{"formula": "orthorhombic B3AlN4", "sg": "Amm2", "xc": "DFT-PBEsol", "bulk modulus [GPa]": 308}
{"formula": "1T''-VTe2", "sg": "C2/m", "case": "under biaxial strain of +2% in the (010) plane, other dimensions fixed", "xc": "vdW-DF-cx", "D(E) averaged from about 0.2 eV below to about 0.2 eV above E_F [states/eV per atom]": 0.659}
{"formula": "rhombohedral NaVS2", "sg": "R3m", "case": "uniaxial strain ε = -1% along [11-20]", "xc": "DFT (LDA)", "remark": "not the ground state", "calculated band gap [eV]": 0.00}
{"formula": "cubic MgPt2", "sg": "Fd-3m", "xc": "DFT (LDA)", "lowest zone-center optical phonon frequency (negative if imaginary) [cm^-1]": -44.53}
{"formula": "B11 TiAg", "xc": "DFT-HSE06", "calculated band gap [eV]": 0.00}
{"formula": "V6PdSn", "sg": "P3", "xc": "PET-OMAD-S (machine-learned potential)", "E_f [eV per atom]": -0.12}
{"formula": "Tl2AgSb", "sg": "Amm2", "xc": "DFT-HSE06", "remark": "doubtful: it includes the strain energy of another functional's geometry", "E_f [eV per atom]": 0.08}
{"formula": "monoclinic Bi2AlS4I", "sg": "C2/m", "case": "biaxial ε_∥ = +1%, (001) plane", "xc": "LDA (VWN)", "calculated lowest direct bandgap [eV]": 1.381}
{"formula": "rhombohedral CeIr3", "sg": "R-3m", "case": "uniaxial strain ε = +0.8% along [11-20]", "xc": "PET-OMat-S (machine-learned potential)", "strain energy [meV/atom]": 0.398, "tension-positive uniaxial stress [GPa]": 1.102}
{"formula": "monoclinic HfPtTe4", "sg": "C2/m", "xc": "r2SCAN+D3(BJ)", "lattice constant a [Å]": 14.61, "b [Å]": 3.968, "c-axis lattice parameter [Å]": 6.724, "calculated density [g cm⁻³]": 8.333, "mean NN distance [Å]": 2.755, "β angle of the conventional unit cell [deg]": 115.3}
{"formula": "monoclinic Sr2Sn3O8", "sg": "C2/m", "xc": "evGW@r2SCAN", "calculated band gap [eV]": 5.04}
{"formula": "Ga2STe2", "sg": "R-3m", "xc": "vdW-DF2", "volume per atom [Å³/atom]": 29.4}
{"formula": "Ga7N6Sb", "sg": "R3m", "xc": "SevenNet-0 (machine-learned potential)", "bulk modulus [GPa]": 92}
{"formula": "monoclinic TaNb3As2P2", "sg": "Cm", "case": "under biaxial strain of +2.25% in the (001) plane, other dimensions fixed", "xc": "DFT-r2SCAN", "mean NN distance [Å]": 2.588, "shortest center-to-vertex distance in the P coordination polyhedron [Å]": 2.553, "distance from P to its farthest first-shell neighbor [Å]": 2.605}
{"formula": "orthorhombic Nb2W3Sn", "sg": "Cmmm", "xc": "DFT-r2SCAN", "calculated density [g cm⁻³]": 13.74, "mean NN distance [Å]": 2.799, "lattice constant a [Å]": 4.485, "b [Å]": 13.61, "c-axis lattice parameter [Å]": 3.389, "mean distance d_avg of the 14 nearest atoms from the Nb site [Å]": 3.006}
{"formula": "Ru7Co", "sg": "Fm-3m", "case": "-0.8% biaxial strain in the (001) plane", "xc": "DFT-PBEsol", "volume per atom [Å³/atom]": 12.9}
{"formula": "Sn2Te3", "sg": "R-3m", "case": "+2.4% biaxial strain in the (0001) plane", "xc": "rev-vdW-DF2", "volume per atom [Å³/atom]": 32.1}
{"formula": "monoclinic BaCaZnSe3", "sg": "Cm", "xc": "MACE-MPA-0 (machine-learned potential)", "speed of sound (shear waves, polycrystal) [km s⁻¹]": 1.736, "Debye temperature derived from elastic moduli [K]": 187.2}
{"formula": "Lu2AuCu", "sg": "Pmc21", "xc": "TM", "remark": "doubtful: it includes the strain energy of another functional's geometry", "E_f [eV per atom]": -0.46}
{"formula": "monoclinic BaSnCuSe3", "sg": "P21/m", "xc": "DFT (LDA)", "remark": "doubtful: the average over energy may be far from the value at the Fermi level itself, and can even change the other way", "D(E) averaged from about 0.4 eV below to about 0.4 eV above E_F [states/eV per atom]": 0.457}
{"formula": "rhombohedral LaPdCuCd", "sg": "R3m", "xc": "DFT-HSE06", "volume per atom [Å³/atom]": 22.0}
{"formula": "orthorhombic HgO", "case": "biaxial ε_∥ = -1.6%, (010) plane", "observed": "unstrained HgO (Pnma): volume = 16.07 Å³/atom (diffraction)", "xc": "rev-vdW-DF2", "volume per atom [Å³/atom]": 16.4}
{"formula": "tetragonal NiZrGeAs", "sg": "P4/nmm", "xc": "DFT (LDA)", "remark": "doubtful: it includes the strain energy of another functional's geometry", "E_f [eV per atom]": -0.79}
{"formula": "orthorhombic Pt5Ag3", "sg": "Amm2", "xc": "PET-OMat-S (machine-learned potential)", "lowest zone-center optical phonon frequency (negative if imaginary) [cm^-1]": 70.45}
{"formula": "cubic BaVS3", "sg": "Pm-3m", "case": "under 4 GPa", "xc": "rev-vdW-DF2", "remark": "doubtful", "highest spin moment of any atom [μB]": 0.241}
{"formula": "trigonal Hf2TaS5Te", "sg": "P3m1", "case": "biaxial ε_∥ = +0.8%, (0001) plane", "xc": "HSE06+D3(BJ)", "calculated band gap [eV]": 0.00}
{"formula": "hexagonal Pt2In", "sg": "P63/mmc", "xc": "DFT-PBEsol", "E_f [eV per atom]": -0.34}
{"formula": "tetragonal Yb4Sb2O", "sg": "I4/mmm", "case": "at the lattice parameters of Eu4Sb2O", "xc": "PBEsol+SOC", "remark": "4f levels left out", "calculated band gap [eV]": 0.41}
{"formula": "tetragonal Rb2LiAuH6", "sg": "I4/mmm", "xc": "PET-MAD-S 1.6 (machine-learned potential)", "bulk modulus [GPa]": 16}
{"formula": "triclinic C4Br4S3", "sg": "P-1", "xc": "DSH", "calculated band gap [eV]": 4.01}
{"formula": "tetragonal CoCu2AuIn2", "sg": "P-4m2", "xc": "DFT-PBEsol", "E_f [eV per atom]": 0.07}
{"formula": "Zn3InGaSe6", "sg": "R3", "xc": "vdW-DF2", "direction-averaged hole mass m_h (harmonic mean) [m0]": 0.315}